Computed values

C15 NbCr2; MACE-MPA-0 (machine-learned potential); volume per atom: 14.1 Å³ per atom; vs expt.: volume = 14.13 Å³/atom (diffraction)
orthorhombic GaAl2As3 (space group Imm2); DFT (r2SCAN); volume per atom: 22.9 Å³ per atom